DFT results

DFT (PBEsol) gives W3MoSe6Te2 [Pmm2] (-1% uniaxial strain along [001]) (remark: doubtful: the k-points may have missed a band edge, or a crossing of bands) an average electron effective mass of 0.61 m0. PBE+SOC predicts that a sheet of CdGeCl6 has a conduction band minimum below the vacuum level of 4.7 eV. rVV10 gives monoclinic ordered W₀.₂₅Mo₀.₇₅O₃ [No. 6] (+0.5% biaxial strain in the (001) plane) an average electron effective mass of 1.02 m0. DFT-LDA gives orthorhombic ordered AlAs₀.₅Sb₀.₅ [No. 31] an average electron effective mass of 0.35 m0. r2SCAN meta-GGA gives wurtzite aluminum antimonide a lowest zone-centre optic mode frequency (negative when imaginary) of 51.36 cm⁻¹ and an average ε_∞ of 10.04. As measured, AlSb (F-43m) has an electronic permittivity of 10.2 (optical dielectric constant). DFT (PBEsol) predicts that Sc3InGa2N6 [Cm] has a heat of formation of -1.0 eV/atom. GFN1-xTB (tight binding) predicts that monoclinic ordered Ga₀.₂₅Al₀.₇₅As [No. 9] has a volume per atom of 22 Å3/atom. PBEsol+D3(BJ) gives CaZn2P2 [P-3m1] a hole effective mass m_h* harmonically averaged over directions of 0.220 m0. DFT (PBE) predicts that hexagonal SiIn [No. 186] has a volume per atom of 28 Å3/atom. DFT (PBEsol) gives monoclinic Ca₂VN₃ [No. 15] (at 2 GPa) a longest center-to-vertex distance in the N coordination polyhedron of 1.855 Å and a volume change of -1.876 %. PET-OMAD-S (machine-learned potential) predicts that rhombohedral HgIn [No. 166] (-2.4% biaxial strain in the (0001) plane) has an energy relative to the unstrained structure of 3.804 meV atom⁻¹ and an average in-plane normal stress (+ tensile, − compressive) of -0.842 GPa. DFT (PBE) predicts that orthorhombic PbGe₉ [No. 44] has a Hill shear modulus of 35.93 GPa, an aggregate Young's modulus Y (VRH) of 87.85 GPa, a VRH Poisson's ratio of 0.223, a polycrystalline longitudinal elastic wave velocity v_l of 4.261 km s⁻¹, a speed of sound (shear waves, polycrystal) of 2.546 km s⁻¹ and a Debye temperature derived from elastic moduli of 283.9 K. DFT (PBEsol) predicts that hexagonal MoIr [No. 187] has a N(E) within ~0.2 eV of E_F of 0.761 states/eV per atom and a ⟨v_F⟩ of 5.892 10⁵ m/s. DFT (PBEsol) predicts that Cs2HgCl4 [P21] (+1.6% biaxial strain in the (010) plane) has an energy relative to the unstrained structure of 0.794 meV atom⁻¹ and an average in-plane normal stress (+ tensile, − compressive) of 0.276 GPa. r2SCAN meta-GGA gives tetragonal ordered SnTi₀.₅Zr₀.₅O₃ [No. 123] a heat of formation of -2.4 eV/atom. DFT-LDA gives monoclinic Pb₃Ge [No. 12] (on the lattice of Sn3Ge) a N(E) within ~0.2 eV of E_F of 0.479 states/eV per atom. PET-OMat-S+D3(BJ) (machine-learned potential) gives tetragonal lithium hydroxide [No. 129] (+1% biaxial strain in the (001) plane) a volume per atom of 8 Å3/atom. In experiments on unstrained LiOH (P4/nmm), the volume is 9.08 Å³/atom (diffraction). LAK predicts that VTaO4 [I-4m2] (-3% biaxial strain in the (110) plane) has a theoretical E_gap of 0.0 eV. DFT (PBEsol) gives orthorhombic PtNi₃ [No. 47] (+2.4% uniaxial strain along [010]) a cell parameter a of 2.580 Å, a unit cell dimension b of 3.603 Å, a c lattice constant of 5.064 Å, a D_calc of 13.10 g/cm³, a mean nearest-neighbour distance of 2.467 Å and a min. Ni–1NN distance of 2.408 Å. GFN1-xTB (tight binding) gives monoclinic CSi₁₁ [No. 5] (remark: doubtful) an average electron effective mass of 0.52 m0. PBE+U gives monoclinic BaNiCrF₇ [No. 5] a volume per atom of 14 Å3/atom. vdW-DF-cx predicts that α-MoO3 [Pnma] (+2% uniaxial strain along [100]) has a theoretical E_gap of 1.7 eV. In the lab, unstrained MoO3 (Pnma) shows a band gap of 2.8 eV (powder, diffuse reflectance). MACE-MPA-0 (machine-learned potential) gives hexagonal PdCo [No. 187] a heat of formation of 0.1 eV/atom. DFT (PBEsol) gives hexagonal YFe₂ [No. 194] (no spin) a volume per atom of 15 Å3/atom.